r2SCAN+rVV10 gives CsCd2TlP2 in P4/nmm a net magnetic moment μ of 0.0 μ_B/atom.

r2SCAN meta-GGA predicts that Li3U4O12 in Im-3 (remark: the magnetic order is undecided) has a maximum local magnetic moment of 0.67 μB, a magnetic polarization J of 0.14 T, an absolute value of the spin polarization at EF of 100 % and a min(E_non-FM) − EFM of 0.0 meV per magnetic atom.

r2SCAN meta-GGA predicts that MgGa2S4 in I-4 has a formation enthalpy of -1.1 eV/atom.

r2SCAN meta-GGA predicts that Cs3CuFeO4 in C2/c has a maximum local magnetic moment of 3.59 μB, a magnetic polarization J of 0.00 T and a min(E_non-FM) − EFM of -1 meV per magnetic atom.

DFT (PBE) gives YTa2 in Fd-3m a crystallographic density Dx of 11.18 g/cm³, a decomposition energy ΔEd (compound minus competing phases) of 268 meV/atom, a crystal binding energy relative to isolated atoms of 6.55 eV/atom and a density of states at the Fermi level of 2.60 per eV per atom.

r2SCAN meta-GGA predicts that Ba2TaMoO6 in Fm-3m has a V/N of 14 Å³/atom.

an independent-particle absorption spectrum (r2SCAN+rVV10, shifted to HSE06's gap) predicts that RbAuCl3 in I4/mmm (gap: HSE06, wavelength: 589, thickness: 500) has a calculated energy of the absorption threshold above the fundamental gap of 0.06 eV, a spread in the absorption edge across light polarizations of 0.81 eV, an α(589 nm) of 46.06 per μm, a photovoltaic efficiency limit for an absorber thickness of 500 nm of 22.1 % and an optical birefringence at 589 nm of 0.669.

HSE06 hybrid DFT predicts that Sb2Te2S in R-3m has a calculated Eg of 0.5 eV.

r2SCAN+D4 predicts that TaI3Br2 in Pmmn has a lattice energy of 65.7 kJ/mol.

r2SCAN+U predicts that hexagonal Rb2MnF6 has a V/N of 16 Å³/atom. Experiment gives it a volume of 15.67 Å³/atom (diffraction).

at 1064 nm, r2SCAN carried to HSE06's gap by Miller's rule gives LiPb2NbO5 in P4mm (wavelength: 1064) a maximum phase-matched effective nonlinear coefficient at 1064 nm of 0.00 pm/V, a d_eff²/n³ for phase-matched SHG at 1064 nm of 0.00 pm²/V², a d_powder(1064 nm) of 2.44 pm/V and a maximum second-order NLO coefficient d with the second harmonic co-polarized with the 1064 nm pump of 5.93 pm/V.

r2SCAN meta-GGA gives MgBeSi in P63/mmc a calculated Eg of 0.0 eV.

r2SCAN meta-GGA gives LiRh2B2 in C2/c a formation enthalpy of -0.3 eV/atom.

r2SCAN meta-GGA gives TlNi2SbTe2 in P63/mmc (no spin) a formation enthalpy of -0.2 eV/atom.

r2SCAN+U predicts that NiO in Fm-3m has a V/N of 9 Å³/atom. In the lab, it shows a volume of 9.12 Å³/atom (diffraction).

r2SCAN+rVV10 predicts that Ni2(OH)4·H2O in P1 has a net magnetic moment μ of 0.0 μ_B/atom.